We ran PBEsol on K4TeO5 in P-1 and found that its average volume per atom is 16.7 Å^3/atom.
When Mg3Zn5O8 in #12 (at 1 GPa) is calculated with rev-vdW-DF2, the average volume per atom is 9.7 Å^3/atom.
When NiSn4 in Ccce is calculated with MACE-MPA-0 (machine-learned potential), the average volume per atom is 23.3 Å^3/atom.
As measured, unstrained Al (Fm-3m) has a volume of 16.41 Å³/atom (diffraction). When hcp Al in #194 (-2.4% biaxial strain in the (0001) plane) is calculated with SCAN, the average volume per atom is 16.0 Å^3/atom.
When TiZrHf2O8 in #10 is calculated with PBEsol, the average volume per atom is 11.9 Å^3/atom.
When ZnIr4Zr in #216 (at 1.5 GPa) is calculated with LDA, the average volume per atom is 15.8 Å^3/atom.
When Ag2K2SeTe in #99 (+2.4% uniaxial strain along [001]) is calculated with PBEsol, the average volume per atom is 27.5 Å^3/atom.
We ran MACE-MPA-0 (machine-learned potential) on GdLiSe2 in #166 and found that its average volume per atom is 23.8 Å^3/atom.